Computed values

Crystal & Space group & Theory & Remark & Result & experiment \\
\hline
NiPd$_4$Au$_6$ & C2/m, monoclinic & r2SCAN & - & largest local moment 1.00 μB; μ$_{0M}$ 0.00 T; modulus of the electron spin polarization P(E$_F$) 0.00 %; energetic preference for ferromagnetism over the lowest-lying alternative ordering -8.4 meV per magnetic atom & - \\
NbF & P1, triclinic & r2SCAN & - & largest local moment 0.07 μB; μ$_{0M}$ 0.01 T; modulus of the electron spin polarization P(E$_F$) 19 %; energetic preference for ferromagnetism over the lowest-lying alternative ordering 10 meV per magnetic atom & - \\
CoNi$_6$Ga & R-3m, rhombohedral & r2SCAN & - & largest local moment 2.03 μB; μ$_{0M}$ 0.69 T; modulus of the electron spin polarization P(E$_F$) 67 %; energetic preference for ferromagnetism over the lowest-lying alternative ordering 10 meV per magnetic atom & - \\
V3O5 & P2/c & r2SCAN+U & - & largest local moment 1.53 μB; μ$_{0M}$ 0.71 T; energetic preference for ferromagnetism over the lowest-lying alternative ordering 9 meV per magnetic atom & ordered moment 1.05 μB (for V, 1.5 K, neutron powder diffraction) \\
Sr2FeAuS4 & Pmm2 & r2SCAN & - & largest local moment 3.60 μB; μ$_{0M}$ 0.00 T; energetic preference for ferromagnetism over the lowest-lying alternative ordering -225 meV per magnetic atom & - \\
PdGeTeO6 & P312 & r2SCAN & - & largest local moment 1.36 μB; μ$_{0M}$ 0.00 T; energetic preference for ferromagnetism over the lowest-lying alternative ordering -42 meV per magnetic atom & - \\
LiMg$_2$CoMn$_2$O$_8$ & P4$_3$2$_1$2, tetragonal & r2SCAN+U & - & largest local moment 2.58 μB; μ$_{0M}$ 0.51 T; energetic preference for ferromagnetism over the lowest-lying alternative ordering 1 meV per magnetic atom & - \\
MgNiFeSnSe$_4$ & Pmmn, orthorhombic & r2SCAN+rVV10 & - & largest local moment 3.09 μB; μ$_{0M}$ 0.00 T; modulus of the electron spin polarization P(E$_F$) 0.00 %; energetic preference for ferromagnetism over the lowest-lying alternative ordering -201 meV per magnetic atom & - \\
Na$_2$FeRh$_3$O$_7$ & P6$_3$/mmc, hexagonal & r2SCAN+U & the magnetic order is undecided & largest local moment 3.66 μB; μ$_{0M}$ 0.00 T & - \\
Fe$_2$OsAl & F-43m, cubic & r2SCAN & - & largest local moment 2.87 μB; μ$_{0M}$ 1.34 T; modulus of the electron spin polarization P(E$_F$) 43 %; energetic preference for ferromagnetism over the lowest-lying alternative ordering 5.3 meV per magnetic atom & - \\
Cu$_3$NiO$_6$ & C2/m, monoclinic & HSE06 & - & largest local moment 1.02 μB; μ$_{0M}$ 0.00 T; energetic preference for ferromagnetism over the lowest-lying alternative ordering -58 meV per magnetic atom & - \\
TiNbAs$_2$ & P2$_1$/m, monoclinic & r2SCAN & the magnetic order is undecided & largest local moment 0.49 μB; μ$_{0M}$ 0.00 T; modulus of the electron spin polarization P(E$_F$) 0.00 %; energetic preference for ferromagnetism over the lowest-lying alternative ordering -1 meV per magnetic atom & - \\
La$_5$YGe$_4$ & P1, triclinic & r2SCAN & the magnetic order is undecided & largest local moment 0.06 μB; μ$_{0M}$ 0.00 T; modulus of the electron spin polarization P(E$_F$) 1 % & - \\
Al2WO5 & C2 & r2SCAN & the magnetic order is undecided & largest local moment 0.75 μB; μ$_{0M}$ 0.06 T; modulus of the electron spin polarization P(E$_F$) 36 %; energetic preference for ferromagnetism over the lowest-lying alternative ordering 2 meV per magnetic atom & - \\
Hf$_2$V$_5$Ni$_3$ & Pmma, orthorhombic & r2SCAN & - & largest local moment 0.57 μB; μ$_{0M}$ 0.01 T; modulus of the electron spin polarization P(E$_F$) 1 % & - \\
ScMn3Si & P4/nmm & r2SCAN & - & largest local moment 3.68 μB; μ$_{0M}$ 0.00 T; modulus of the electron spin polarization P(E$_F$) 0.00 % & - \\